r2SCAN+SOC run on Ca3In6Bi2Sb (C2/m, no. 12) finished: cell volume per atom = 27.8 Å³ per atom
DFT (LDA) run on Sr2PtH4 (I4/mmm, no. 139) finished: cell volume per atom = 13.6 Å³ per atom
BEEF-vdW run on Sr3InO (Pm-3m, no. 221), -1% biaxial strain in the (001) plane finished: cell volume per atom = 29.0 Å³ per atom
HISS run on MgMoO4 (magnesium molybdate) (C2/c, no. 15) finished: cell volume per atom = 11.3 Å³ per atom [experimental value: MgMoO4 (C2/m): volume 13.23 Å³/atom (293 K, diffraction)]
WC run on MgZnSi2P4 (I-4, no. 82) finished: cell volume per atom = 19.8 Å³ per atom
PET-OMat-S (machine-learned potential) run on Ti6Al2N (P-3m1, no. 164) finished: cell volume per atom = 15.2 Å³ per atom
DFT-HSE06 run on ZnCdO2 (P4/mmm, no. 123), +3.6% uniaxial strain along [001] finished: cell volume per atom = 11.7 Å³ per atom
PET-MAD-S 1.6+D3(BJ) (machine-learned potential) run on chalcopyrite magnesium silicon arsenide (I-42d, no. 122) finished: cell volume per atom = 23.1 Å³ per atom
DFT-r2SCAN run on NaGaGeO4 (I-4, no. 82) finished: cell volume per atom = 14.2 Å³ per atom
r2SCAN+rVV10 run on 2H-MoTe2 (P63/mmc), +1% uniaxial strain along [0001] finished: cell volume per atom = 25.9 Å³ per atom [experimental value: unstrained MoTe2 (P63/mmc): volume 24.96 Å³/atom (diffraction)]
vdW-DF-cx run on LiAlSiO4 (I-4, no. 82) finished: cell volume per atom = 11.7 Å³ per atom [experimental value: LiAlSiO4 (Pna21): volume 11.54 Å³/atom (diffraction)]
DFT-r2SCAN run on BeCd3Te3S (Cm) finished: cell volume per atom = 28.9 Å³ per atom
rMS-RPBEl run on Pb3ZnS3Te (Pm) finished: cell volume per atom = 33.2 Å³ per atom
HSEsol run on Ga2Se2Te (I41md, no. 109), -3% uniaxial strain along [001] finished: cell volume per atom = 27.5 Å³ per atom [experimental value: unstrained Ga2Se2Te (I41md): volume 28.26 Å³/atom (diffraction)]
DFT (LDA) run on KLiWO4 (lithium potassium tungstate) (I-4, no. 82) (remark: doubtful: it relaxed to a cell whose proportions differ from the given one's by over 8%) finished: cell volume per atom = 15.0 Å³ per atom
DFT-PBEsol run on TlMgGaI2Br4 (C2, no. 5) finished: cell volume per atom = 33.3 Å³ per atom